Computed values

formula	symmetry	case	method	remark	result	expt.
Ca$_{5}$As$_{7}$P	#8	-	r2SCAN meta-GGA	-	mean distance from P to its nearest neighbour 2.272 Å; mean distance from As to its nearest neighbour 2.342 Å	-
CdSnS$_{2}$	#12	cell parameters taken from PbSnS$_{2}$	PET-OMat-S (machine-learned potential)	without LO-TO splitting	highest zone-center phonon 208 cm⁻¹	-
PtIn$_{4}$	#221	-	rev-vdW-DF2	-	volume 28 Å³ per atom	-
HgZn3SeTe3	P3m1	-	PBEsol+D3	-	volume 28 Å³ per atom	-
ordered GaP$_{0.6}$As$_{0.4}$	#44	-	PET-OMAD-S (machine-learned potential)	-	elastic Debye temperature 358.2 K	-
tin disulfide	#140	-	HSE06 hybrid DFT	-	formation energy -0.1 eV per atom	SnS2 (P-3m1): formation enthalpy -167 kJ/mol (298 K)
Pt$_{7}$Cu	#225	-	HSE06 hybrid DFT	without LO-TO splitting	highest zone-center phonon 208 cm⁻¹	-
Sn3O4	P21/c	+3.6% biaxial strain in the (100) plane	Hartree-Fock	-	computed band gap 8.1 eV	Sn3O4 (P21/c): band gap 2.61 eV (nanostructure, diffuse reflectance)
Ag2NiAl3	P4/mmm	-	HSE12s	-	lowest optical phonon at the zone centre (negative if imaginary) 58.86 cm⁻¹	-
Hg3STe2	Cc	-	HSE06 hybrid DFT	-	formation energy -0.2 eV per atom	-
Ag$_{2}$Au$_{2}$Al	#12	-	PET-OMAD-S (machine-learned potential)	-	shear modulus (Hill average) 27.06 GPa; Young's modulus (Hill average) 75.67 GPa; highest zone-centre vibration of the computed cell 218.5 cm⁻¹; Poisson's ratio (Hill average) 0.398; longitudinal speed of sound in a polycrystal 3.521 km/s; transverse speed of sound in a polycrystal 1.448 km/s	-
HfTiNbGa	#99	-	MACE-MPA-0 (machine-learned potential)	-	lowest optical phonon at the zone centre (negative if imaginary) 100.7 cm⁻¹	-
BaSr$_{3}$Ca$_{2}$O$_{6}$	#12	-	GGA-PBEsol	doubtful	electron effective mass 0.52 electron masses	-
ordered AlAs$_{0.4}$Sb$_{0.6}$	#119	biaxial ε$_{∥}$ = +1%, (001) plane	r²SCANh	-	computed band gap 1.6 eV	-
V$_{6}$PtIn	#200	-	r2SCAN meta-GGA	-	lattice constant a 4.857 Å; density 8.919 g/cm³; mean distance to the nearest neighbour 2.425 Å	-
LiPbNO	R3m	-	GGA-PBEsol	-	elastic constant C44 19.16 GPa; Poisson's ratio (Hill average) 0.312; longitudinal speed of sound in a polycrystal 3.949 km/s; transverse speed of sound in a polycrystal 2.062 km/s; elastic Debye temperature 281.5 K	-
K$_{3}$Ag$_{3}$Sb$_{2}$	#166	-	rev-vdW-DF2	-	volume 31 Å³ per atom	-
CaCd$_{2}$Al$_{2}$Se$_{6}$	#1	-	GGA-PBEsol	-	hole mass (harmonic mean over directions) 1.227 m_e; shear modulus (Hill average) 10.76 GPa; Young's modulus (Hill average) 28.87 GPa; Poisson's ratio (Hill average) 0.341; longitudinal speed of sound in a polycrystal 3.233 km/s	-
CaLaAu$_{4}$	#44	-	PET-OMat-S (machine-learned potential)	-	lowest optical phonon at the zone centre (negative if imaginary) 35.99 cm⁻¹	-
K$_{3}$MgCuBiO$_{6}$	#5	-	MS1	doubtful	hole mass (harmonic mean over directions) 6.247 m_e	-
Hf3TiN4	Cmmm	-	r2SCAN meta-GGA	-	density of states within about 0.2 eV of the Fermi level 0.367 states/eV per atom	-
ordered MgGeAs$_{1.5}$P$_{0.5}$	#5	-	MACE-MPA-0 (machine-learned potential)	-	transverse speed of sound in a polycrystal 2.344 km/s; elastic Debye temperature 269.1 K	-
Cd$_{2}$BaP$_{2}$	#139	-	GGA-PBEsol	without LO-TO splitting	highest zone-center phonon 253 cm⁻¹	Cd2BaP2 (P-3m1): highest zone-centre phonon 262 cm⁻¹ (powder, Raman)
RbScC$_{2}$S$_{4}$O$_{2}$	#2	-	r²SCAN+D3(BJ)-ATM	doubtful: it includes the strain energy of another functional's geometry	formation energy -1.2 eV per atom	-